According to HSE06, RbCrS2O8 in P-3 has a net magnetic moment μ of 0.25 μ_B/atom. Experimentally, RbCrS2O8 (P-3) has a saturation moment per atom of 0.25 μB (powder, 1.8 K, magnetisation against field).
According to PBEsol, Cs2Ag2ZrSe4 in C222 (remark: doubtful) has a direction-averaged hole mass mh (harmonic mean) of 1.072 m_e.